First-principles data

Within DFT (PBE), Ta2O5 (space group Cmmm, No. 65) (under uniaxial strain of -3% in the [100] direction) is found to have an energy relative to the unstrained cell of 10.19 meV/atom and a uniaxial stress, positive in tension of -7.416 GPa.

Within DFT (LDA), NiAs-type TiSb (space group P6_3/mmc, No. 194) is found to have a volume of 21 Å³ per atom. In experiments on it, the volume is 22.91 Å³/atom (diffraction).

L10 FeNi was studied in DFT (PBEsol), where its density equals 8.843 g/cm³, its mean distance to the nearest neighbour equals 2.467 Å, its lattice constant a equals 2.467 Å, its lattice constant c equals 3.534 Å and its shortest distance from Ni to another atom equals 2.467 Å. Experiment gives it a = 2.533, c = 3.582 Å (tetrataenite, tetraauricupride type, primitive tetragonal cell, Z=1). Experiment gives FeNi (tetrataenite, P4/mmm) a density of 8.28 g/cm³.

Within DFT (PBEsol), Be2LuN2Cl (space group P-6m2) (remark: doubtful) is found to have a hole mass (harmonic mean over directions) of 1.087 m_e.

Within DFT (r2SCAN), wurtzite MgSe (space group P63mc) is found to have a calculated smallest direct gap of 3.347 eV. Measurements on MgSe (zinc blende, F-43m) find a band gap of 4.05 eV (300 K).

Ti2SeS (space group Imm2) (+1.5% biaxial strain in the (100) plane) was studied in DFT (PBEsol) (remark: doubtful), where its density of states within about 0.2 eV of the Fermi level equals 0.206 states/eV per atom.

SiC (space group P3m1) was studied in DFT (PBE) (remark: doubtful: it includes the strain energy of another functional's geometry), where its formation energy equals -0.3 eV per atom. When SiC (β, cubic, F-43m) is measured, the formation enthalpy is -65.3 kJ/mol (298 K).

monoclinic RhBi2 ((001)-plane biaxial strain: +1.5%) was studied in DFT (PBEsol), where its volume equals 25 Å³ per atom. As measured, unstrained RhBi2 (P21/c) has a volume of 24.14 Å³/atom (diffraction).

Within HSEsol, Mn2HgTe3 (space group I-4m2, No. 119) ((100)-layered antiferromagnetic order) is found to have a largest spin moment on one atom of 4.418 μB.

Mg2GeSiN4 (space group Pc, No. 7) (at 2.5 GPa) was studied in DFT (PBEsol), where its static dielectric constant equals 9.

D019 MoIr3 was studied in PET-OMat-S (machine-learned potential), where its volume equals 15 Å³ per atom. Experiment gives it a volume of 14.29 Å³/atom (diffraction).

Within DFT (r2SCAN), CsFeTa2O7 (space group Pmc2_1, No. 26) is found to have a largest spin moment on one atom of 4.060 μB.